Formula  Space group  Case  Method  Remark  Result  lab value
Na2Sr2TeS4  C2/m  -  r2SCAN  -  calculated smallest valence-to-conduction band separation at the same k-point 2.02 eV  -
TaSiSb  P4/nmm  -  PET-OMAD, quasi-harmonic to first order (on a structure that the potential relaxed and DFT didn't)  -  orientationally averaged coefficient of linear thermal expansion α at 300 K from a machine-learned interatomic potential 7.9 ppm/°C; mean linear thermal expansion coefficient from 300 to 1000 K predicted by a machine-learning potential 8.4 ppm/°C; average Grüneisen parameter at 300 K from a machine-learning potential 1.62; MLIP-predicted coefficient of thermal expansion α_a at 300 K 7.0 ppm/°C; α_b (300 K, MLIP) 7.0 ppm/°C; axial thermal expansivity (1/c)(dc/dT) at 300 K from an ML potential 9.7 ppm/°C  -
TlAlSe2  I4/mcm  -  HSE06  -  calculated bandgap 1.05 eV  -
Y2Ir2Zn  P4/mbm  -  a learned potential, which relaxed it where DFT didn't  -  volume after relaxation with a machine-learning potential only 19.97 Å³ per atom; MLIP formation energy of the MLIP-relaxed structure -0.606 eV atom⁻¹; ΔE_hull from MLFF-only structural relaxation 187 meV atom⁻¹  -
LiGe2As3  Cc  temperature: 300, grain: 50  r2SCAN  -  κ_L along c at 300 K (r2SCAN-BTE) 9.47 W/m·K; ratio of polycrystalline to single-crystal lattice thermal conductivity for 50 nm grains at 300 K in r2SCAN 37 %  -
Ho2CrO6  C2/c  -  r2SCAN  4f levels left out  calculated bandgap 2.01 eV  -
BaCdTlH  P4/nmm  -  rev-vdW-DF2  -  V/N 25.4 Å³ per atom  -
antimony(III) oxychloride  P2_1/m  -  HSE06+D3  -  net spin moment 0.00 μB per atom  -
YSbSiO6  P312  -  HSE06  -  net spin moment 0.00 μB per atom  -
NiSiSe  Pca2_1  -  r²SCAN+rVV10  -  ρ 6.02 g/cm^3; energy relative to the most stable decomposition products 174 meV atom⁻¹; energy of cohesion 4.49 eV atom⁻¹  -
La4S2O4(SO4)  C222  -  r²SCAN+D4  -  ρ 5.19 g/cm^3; energy relative to the most stable decomposition products 77 meV atom⁻¹  -
LiAlS2  I-42d  -  r²SCAN, of the electrons alone  -  refr. index 2.000; birefringence magnitude 0.032  -
Zr3N2S  P6_3/mmc  -  r²SCAN+rVV10  -  V/N 13.7 Å³ per atom  -
Ti5Si3O  P6_3/mcm  -  phonons alone in r²SCAN, at 300 K  -  electron λ_mfp(300 K) 4.9 nm  -
Sc3CuAl3Ge2  P-62m  -  anisotropic Eliashberg theory in PBEsol  -  anisotropic Eliashberg T_c 0.2 K  -
LuScMg3Cd3  Pmm2  -  r2SCAN  -  V/N 21.8 Å³ per atom  -
Mg3Co2O6  C2/m  -  HSE06  -  calculated smallest valence-to-conduction band separation at the same k-point 4.01 eV  -
alpha-LiSiON  -  -  r²SCAN+rVV10  -  ρ 2.79 g/cm^3; energy relative to the most stable decomposition products -14 meV atom⁻¹; energy of cohesion 5.60 eV atom⁻¹  -
Na3PO3Se  R3c  -  r²SCAN+rVV10  -  V/N 15.3 Å³ per atom  -
matlockite-type lead bromofluoride  -  -  G0W0 from r²SCAN (with r²SCAN's spin-orbit coupling added)  -  calculated lowest direct G₀W₀ quasiparticle gap including SOC 4.00 eV; calculated energy difference between the lowest direct and fundamental quasiparticle gaps (G₀W₀ including spin–orbit coupling) 0.00 eV  -
epsilon-Ag3Sn  Pmmn  -  r2SCAN  -  ΔH_f 0.02 eV atom⁻¹  formation enthalpy -18.8 kJ/mol (extrapolated from measurements at 327 to 427 K, at 298 K, by electromotive force measurements)
ScPtCd  I4mm  -  r2SCAN  -  electrical resistivity of a square nanowire 8 nm wide at 300 K (r2SCAN) 36.5 uOhm cm  -
ScGaO2(OH)2  Pm  -  r²SCAN+rVV10  -  V/N 9.6 Å³ per atom  -
RhAsS  Pmn2_1  -  r2SCAN  -  V/N 16.8 Å³ per atom  -